* Ce1 F1 S1 (P4/nmm): r²SCAN average volume per atom 18 Å³ per atom [measured: volume 18.45 Å³/atom (diffraction)]
* F6 Hg1 Zn2 (Pbcn): r²SCAN+rVV10 electron band mass 0.48 m0
* K1 La1 O2 (R-3m): r²SCAN ρ 4.70 g/cm3, E_hull (compound itself excluded from the hull) -112 meV/atom, crystal binding energy relative to isolated atoms 5.48 eV atom⁻¹ [measured: density 4.68 g/cm³ (α-NaFeO2 type, powder, directly measured, not X-ray density)]
* Al1 Li7 O10 Ta2 (P-1): GW (G₀W₀@r²SCAN) theoretical band gap 7.1 eV
* CoSi2 on Si, type B, 1/3 P in plane 0, doped to 2 × 10²⁰ cm⁻³: VASP (PBE) Schottky barrier height for electrons 0.425 eV, Fermi level depth in the slab's bands 0.00 eV, log₁₀ of the contact resistivity for n-type doping -8.67 Ω cm²
* Ga1 Pt1 Y2 (Amm2), H at an interstitial site (H_i): r²SCAN binding energy of an extra hydrogen atom to the host lattice 0.57 eV, change in cell volume induced by one extra hydrogen atom -0.2 Å³, H-induced change in net cell magnetic moment (one atom added) 0.00 Bohr magnetons
* strained GaIn3As3P with ε = −1.2%: PBEsol formation energy with respect to the binary compounds 33.9 meV/atom
* aluminum-doped 4H-SiC with a doping concentration of 10^20.1 cm⁻³, grown at 2200 °C, an anion share of 1 and a hydrogen pressure of 10^0 bar: our DFT code (r²SCAN) (remark: hydrogen from H2 or its compound with the anion, whichever gives it the lower chemical potential) base-10 logarithm of the hole concentration per cm³ 19.57, log₁₀(compensating charge density/cm⁻³) 15.45, dopant supersaturation -0.588 eV
* Zn-doped GaSb (10^20.1 cm⁻³) grown at 500 °C with an anion share of 0.7: VASP (PBEsol with hybrid band edges) (remark: in holes, at the solubility limit) log10 of the doping limit in cm⁻³ 20.20
* Mg2 Pt1(101) (I4/mcm): r²SCAN work function Φ 3.9 eV
* F1 I1 Te1 Th1 (P21/m): r²SCAN+D4 ρ 7.59 g/cm3
* La2 Li1 Te5 Th2 (R-3m): r²SCAN+rVV10 average volume per atom 32 Å³ per atom
* Al1 F4 Rb1 (P4/mbm): r²SCAN average volume per atom 14 Å³ per atom [measured: volume 13.84 Å³/atom (diffraction)]
* NaLa5H5S4 (R3m): r²SCAN ρ 4.71 g/cm3, crystal binding energy relative to isolated atoms 4.49 eV atom⁻¹, Fermi-level density of states 0.142 per eV per atom
* Al1 Cu1 Hg2 Te4 (I-42m): HSE06 theoretical direct band gap 0.98 eV
* BaRh2Ge2 (I4/mmm): PBE formation energy -0.7 eV atom⁻¹
* +0.27%-strained Si containing 5×10¹⁶ Ga atoms/cm³: effective-mass theory with HSE06 parameters and dopant level impurity ionization energy 47.0 meV, rms radius r_rms 2.38 nm
* O16 Pb1 Si4 Th3 (C222): r²SCAN+rVV10 ρ 6.78 g/cm3, crystal binding energy relative to isolated atoms 6.84 eV atom⁻¹
* S8 Tl1 V6 (P-3): LDA magnetic moment per atom 0.0 μB/atom
* B2 Ni2 O1(101) (I4/mmm), non-spin-polarized: PBE work function Φ 4.3 eV
* Cu-doped CdTe (10^17 cm⁻³) grown at 700 °C with an anion share of 0.9: VASP (PBEsol with hybrid band edges) base-10 logarithm of the hole concentration per cm³ 16.62, acceptor energy level 0.143 eV, log₁₀(compensating charge density/cm⁻³) 14.61, dopant supersaturation -0.596 eV
* defect chalcopyrite HgGa2Se4(100) (I-4): band alignment in G0W0 (on r²SCAN's bands) quasiparticle ionisation energy (IE) from G_0W_0 7.23 eV, depth of the G0W0 conduction band minimum below the vacuum level at the most stable surface 5.25 eV
* Ce1 H1 Sb1(10-10) (P63/mmc): r²SCAN+rVV10 ionisation energy 4.2 eV
* Ba2 Mo1 Na1 O6 (R3m): r²SCAN+U (remark: the magnetic order is undecided) magnetic moment per atom 0.1 μB/atom